Cu2NiSn in Cmcm
functional: GGA-PBEsol
average volume per atom: 13 A^3/atom
lab value: Cu2NiSn (Fm-3m): volume 13.26 Å³/atom (diffraction)

1T-SnSe2 in P-3m1
functional: vdW-DF
average volume per atom: 30 A^3/atom
lab value: volume 25.73 Å³/atom (diffraction)

L12 FePd3 in Pm-3m, (110) plane strained biaxially by +1.6%
functional: GGA-PBE
average volume per atom: 15 A^3/atom

HfZr2GeO8 in Pmm2
functional: PET-OMat-S (machine-learned potential)
average volume per atom: 11 A^3/atom

Fe4AsPCl2 in P4mm, FM
functional: PBE+D3(BJ)
average volume per atom: 17 A^3/atom

ordered In0.2Ga0.4Al0.4N in R3m, (11-20) plane strained biaxially by -2.4%
functional: r²SCAN
average volume per atom: 11 A^3/atom

Si-III
functional: DFT-LDA
average volume per atom: 18 A^3/atom
lab value: volume 18.26 Å³/atom (diffraction)

Ge2BiGa3S8 in C222
functional: GGA-PBE
average volume per atom: 21 A^3/atom

NdCo2GaAl2 in Cmcm
functional: GGA-PBE
average volume per atom: 17 A^3/atom

Pb2ScNbO6 in P4/mmm
functional: DFT-LDA
average volume per atom: 13 A^3/atom

Ba2ZrTiO6 in P4mm, -2% biaxial strain in the (110) plane
functional: rigid-ion Morse (force field)
remark: doubtful
average volume per atom: 13 A^3/atom

GeSi5N8 in Pm, -1% uniaxial strain along [010]
functional: GGA-PBE
average volume per atom: 11 A^3/atom

Ni3Sn2Bi2 in Cm, +1% axial strain in the [100] direction
functional: GGA-PBE
average volume per atom: 20 A^3/atom

ordered Mg0.25Zn0.75O in P3m1
functional: AM05
average volume per atom: 12 A^3/atom

MoSSe in P3m1
functional: PBE+D3(BJ)
average volume per atom: 18 A^3/atom

B2 CsCl, (001) plane strained biaxially by -0.75%
functional: AM05
average volume per atom: 35 A^3/atom
lab value: unstrained CsCl (Pm-3m): volume 35.04 Å³/atom (diffraction)

MgAg2SiS4 in P1
functional: MACE-MPA-0 (machine-learned potential)
average volume per atom: 22 A^3/atom

ScAlSe2Te in R3m
functional: PBE+D3(BJ)
average volume per atom: 24 A^3/atom

Pb3Ge in C2/m
functional: GGA-PBE
average volume per atom: 29 A^3/atom

LiNbO3-type ZnSnO3 in R3c, +1% axial strain in the [11-20] direction
functional: MACE-MPA-0 (machine-learned potential)
average volume per atom: 12 A^3/atom

CsCl-type PdMg in Pm-3m
functional: EAM (force field)
average volume per atom: 18 A^3/atom
lab value: volume 15.19 Å³/atom (diffraction)

BiTaC2 in P3m1
functional: PBE+D3(BJ)
average volume per atom: 17 A^3/atom

ordered In0.6Al0.4P in I-4m2, (001) plane strained biaxially by +2%
functional: GGA-PBEsol
average volume per atom: 24 A^3/atom

Sn2GeSe3 in P-3m1
functional: GGA-PBEsol
average volume per atom: 26 A^3/atom

YLuO3 in R-3, P = 4.5 GPa
functional: PET-OMat-S (machine-learned potential)
average volume per atom: 14 A^3/atom

AgAuSn in I4/mmm
functional: PET-OMat-S (machine-learned potential)
average volume per atom: 21 A^3/atom

MgCuO2 in P-6m2, (0001) plane strained biaxially by +2%
functional: GGA-PBEsol
average volume per atom: 11 A^3/atom

TaSiGe2 in R3m
functional: GGA-PBEsol
average volume per atom: 23 A^3/atom

FeTeSe in Pmn21, +0.75% axial strain in the [010] direction
functional: PET-OMat-S (machine-learned potential)
average volume per atom: 19 A^3/atom

WMo2S6 in Cm, -1.5% axial strain in the [010] direction
functional: optB88-vdW
average volume per atom: 18 A^3/atom

Nb4FeGe in P4/mcc
functional: GGA-PBE
average volume per atom: 17 A^3/atom

K2SrNiN6O12 in Fm-3, at 4.5 GPa
functional: r²SCAN
average volume per atom: 12 A^3/atom
lab value: K2SrNiN6O12 (Fm-3) at ambient pressure: volume 13.18 Å³/atom (diffraction)